DFT results

Formula  Symmetry  Case  Method  Remark  Result  observed
RbScW2O8  P-3m1  -  DFT (r2SCAN)  -  net magnetic moment 0.0 μB/atom  -
BaSbSe2F  P21/m  -  r2SCAN+rVV10  -  volume 26 Å³/atom  BaSbSe2F (P-1): volume 26.88 Å³/atom (293 K, diffraction)
LuRu2Si2  I4/mmm  -  DFT (PBEsol)  -  logarithmic mean energy of the phonons that couple 17.9 meV; product of λ and the phonons' mean square energy 198 meV²  -
CaSiO3  Cmcm  -  r2SCAN, of the electrons alone, at long wavelengths  -  refractive index 1.648; birefringence 0.040  CaSiO3 (wollastonite, P-1): size of the birefringence 0.0135 (single crystal, average value for the natural mineral); CaSiO3 (β, wollastonite, P-1): refractive index 1.61
Ta2O3Cl4  Pnma  -  an optimally tuned hybrid (PBE-based, with a spin-orbit correction)  -  calculated excess of the least direct gap over the band gap, by the optimally tuned hybrid 0.07 eV  -
Tm4IrHg3  P4/mmm  -  DFT (r2SCAN)  4f moments left out  net magnetic moment 0.0 μB/atom  -
Ag4PbSI4  P63mc  -  hybrid DFT (HSE06)  -  calculated least direct gap 2.06 eV  -
NaYTe2  R-3m  -  DFT (r2SCAN)  -  density 4.80 g/cm³; energy above competing phases -103 meV/atom; cohesive energy 4.02 eV/atom  -
NbSCl2  C2  -  r2SCAN+rVV10  -  calculated band gap 1.0 eV  -
CoNiBeSi2  P3m1  -  DFT (r2SCAN)  -  net magnetic moment 0.0 μB/atom  -
CsIn(SeO3)2  R-3m  -  r2SCAN+rVV10  -  volume 18 Å³/atom  -
CaPt2Ge2  P4/nmm  -  DFT (PBEsol)  -  net magnetic moment 0.0 μB/atom  -
Ca2NF  I41/amd  -  r2SCAN+rVV10  -  density 3.12 g/cm³; energy above competing phases -81 meV/atom; cohesive energy 4.85 eV/atom  -
AgAlP2S6  C2  -  r2SCAN, averaged at 300 K  -  mean hole mass 0.91 mₑ  -
LuTe  P-6m2  -  r2SCAN+rVV10  -  width of the clear window above the lowest plasmon 0.47 eV; width of the hyperbolic range of photon energy 0.00 eV; chroma C* 5; lightness L* 66; redness a* 1; yellowness b* -4  -
KZrS2  R-3m  -  r2SCAN+rVV10  -  formation energy -1.8 eV/atom  -
RbScSn2O6  C2/m  -  r2SCAN+rVV10  -  bulk modulus 84 GPa  -
RbNbBrCl5  P1  element: Rb  PBEsol, harmonic  -  frequency of the lowest optical phonon at the zone's centre by PBEsol (negative if imaginary) 29 cm⁻¹; highest phonon at Γ without the LO shift by PBEsol 349 cm⁻¹; lowest phonon among the waves that double the cell (negative if imaginary) by PBEsol 15 cm⁻¹; most imaginary phonon (negative, or 0 if there is none) by PBEsol 0 cm⁻¹; top of the phonon spectrum by PBEsol 374 cm⁻¹; mean phonon frequency by PBEsol 141 cm⁻¹  -
L12 Mg3In  Pm-3m  -  PBEsol with the coupling to phonons  -  Sommerfeld coefficient γ 5.28 mJ/(mol K²)  -
BiInMoO6  Pca21  -  hybrid DFT (HSE06)  -  calculated least direct gap 3.17 eV; calculated band gap with spin-orbit coupling 3.07 eV  -
Rb2TiO3  Cmce  -  r2SCAN+rVV10  -  density 3.80 g/cm³; energy above competing phases 24 meV/atom; cohesive energy 5.18 eV/atom  -
Ta2Nb  Fmmm  -  a calculation of the electrons' pair interaction (RPA screening on LDA's bands, with Morel-Anderson retardation)  -  Coulomb repulsion μ* for phonons of 25 meV 0.13  -
CdSnF4  Aem2  -  r2SCAN+rVV10  -  volume 15 Å³/atom  -
α-ZrF4  -  -  DFT (r2SCAN)  -  electronic permittivity 2.71; lowest optical vibration 74 cm⁻¹; highest vibration at Γ, with the longitudinal shift 644 cm⁻¹; largest principal refractive index 1.65; largest principal Born charge of Zr 5.51 e  -
NaSbB6O12  P-3  -  r2SCAN+rVV10  -  formation energy -2.4 eV/atom  -
Ag2HgI4  I-4  -  hybrid DFT (HSE06)  -  calculated least direct gap 2.23 eV  Ag2HgI4 (I-4): band gap 2.45 eV (nanostructure, diffuse reflectance)
CsCl-type PdIn  -  -  DFT (PBEsol)  -  logarithmic mean energy of the phonons that couple 8.4 meV; London penetration depth without defects 31 nm; coherence length without defects 1160 nm; spread of the superconducting gap over the Fermi surface 73 %; product of λ and the phonons' mean square energy 54 meV²  -
Y(NH2)3  P63/m  -  r2SCAN+D3  -  volume 11 Å³/atom  -
BaPb2F6  Immm  -  DFT (r2SCAN)  without LO-TO splitting  highest zone-center phonon frequency 315 cm-1  -
TiO2  Fd-3m  -  DFT (r2SCAN)  -  net magnetic moment 0.0 μB/atom  -
Tl3SeCl  Cmcm  -  r2SCAN+rVV10  -  formation energy -0.6 eV/atom  -
RbGeBr3  R3m  -  r2SCAN+rVV10  without LO-TO splitting  highest zone-center phonon frequency 146 cm-1  -